DFT results

Compound  Space group  System  Functional  Remark  Result  experiment
PtCo4Al7  Pmmm  -  PBE  -  formation enthalpy -0.41 eV per atom  -
Ge2O8SiZr  Imm2, no. 44  external pressure of 4 GPa  rigid-ion Morse (force field)  -  atomic volume 9.9 Å³/atom  -
Al2AsP  P21/m  -  PBE  -  density ρ 2.900 g/cm³; avg. NN distance rNN 2.400 angstrom; lattice parameter along the a axis 8.125 angstrom; b 3.973 angstrom; c-axis lattice parameter 11.35 angstrom; lattice angle β of the conventional cell 91.78 °  -
CHfV  Pnma, no. 62  -  PBEsol  -  formation enthalpy -0.48 eV per atom  -
Ir5Sn7  I4mm, no. 107  uniaxially strained by -1.5% along [001]  PW91  doubtful  DOS within ~0.4 eV of EF 0.374 states/eV per atom  -
magnetite (Fe3O4)  Fd-3m  at 6 GPa  PBEsol  -  net magnetic moment μ 0.57 μ_B/atom  Fe3O4 (cubic inverse spinel, Fd-3m) at ambient pressure: saturation moment per atom 0.5814 μB
MoSe8TaW2  P-6m2, no. 187  -  LDA  -  calculated band-gap energy 0.00 eV  -
N3Sc2Y  Immm, no. 71  -  r2SCAN  doubtful  CBM effective mass 0.23 m_0  -
BiVAl2O6  R3  -  HSE06  -  max. atomic spin moment ms 1.590 μB  -
yttrium oxyselenide  I4/mmm, no. 139  -  HSE06@PBE  -  calculated band-gap energy 3.18 eV  -
Ag3GeLa3Si2  P-6, no. 174  (0001) in-plane biaxial strain of +0.5%  PBE  -  calculated band-gap energy 0.00 eV  -
Au2Si  P6_3/mmc, no. 194  -  PBEsol  -  DOS within ~0.2 eV of EF 0.272 states/eV per atom  -
N2NbV  P-6m2, no. 187  (11-20) in-plane biaxial strain of +1%  PBE  -  lattice parameter along the a axis 2.911 angstrom; c-axis lattice parameter 5.414 angstrom; density ρ 7.242 g/cm³; avg. NN distance rNN 2.126 angstrom; shortest center-to-vertex distance in the N coordination polyhedron 2.102 angstrom; maximum distance from N to its first-shell neighbors 2.206 angstrom  -
CoNi4Si10  I4/mmm, no. 139  -  PET-OMat-S (machine-learned potential)  -  B0 144 GPa  -
Bi2GaO6Sc  R3, no. 146  -  PBE  -  density ρ 7.831 g/cm³; avg. NN distance rNN 2.071 angstrom; lattice parameter along the a axis 5.681 angstrom; c-axis lattice parameter 14.31 angstrom; average nearest-neighbor distance at the 6-coordinate Ga site 2.044 angstrom  -
LiBeAs  P4/nmm  +0.75% biaxial strain in the (110) plane  r2SCAN+D3(BJ)  doubtful: the cell isn't fully relaxed  elastic strain energy 0.470 meV per atom; avg. in-plane stress (+ = tension) 0.729 GPa  -